| Formula | Symmetry | System | measured | Theory | V/N [Å^3/atom] |
|---|---|---|---|---|---|
| C4TiV4 | No. 87 | - | - | PBEsol | 9.9 |
| Nb2O5 | No. 12 | uniaxial strain ε = +3% along [001] | unstrained Nb2O5 (C2/m): volume = 14.64 Å³/atom (diffraction) | r2SCAN+D3(BJ) | 17.1 |
| CaGa2Zn2 | No. 69 | - | - | PET-OMAD-S (machine-learned potential) | 18.4 |
| LuRb2S4Sc | No. 164 | - | - | SCAN+rVV10 | 24.8 |
| AlCl6Cs2Na | No. 225 | - | - | PET-MAD-S 1.6 (machine-learned potential) | 27.2 |
| CdTe | R3m | - | CdTe (F-43m): volume = 34.01 Å³/atom (diffraction) | mBEEF | 35.4 |
| Ir4Ni | No. 166 | (0001) plane strained biaxially by -1% | - | r2SCAN+rVV10 | 13.3 |
| AgAl4Mg | No. 12 | (001) plane strained biaxially by +0.8% | - | vdW-DF | 18.6 |
| CsCdP | P-6m2 | - | - | PBEsol | 31.5 |
| O4Ru | No. 15 | under 1.5 GPa | - | r2SCAN+D3(BJ)-ATM+SOC | 13.8 |
| C5N4 | No. 161 | under 0.5 GPa | - | HSE06+D3 | 14.2 |
| Ir5Ni | No. 123 | (110) plane strained biaxially by -1% | - | HSE06 | 13.2 |
| ordered CsSnBr2.5I0.5 | No. 38 | - | - | HSE06 | 41.9 |
| Ag2Al3Ta | No. 99 | - | - | PBEsol | 16.3 |
| AlB2-type B2Zr | - | - | volume = 10.18 Å³/atom (diffraction) | LAK | 10.5 |
| P4Te3 | No. 166 | under 1.5 GPa | - | rVV10 | 23.4 |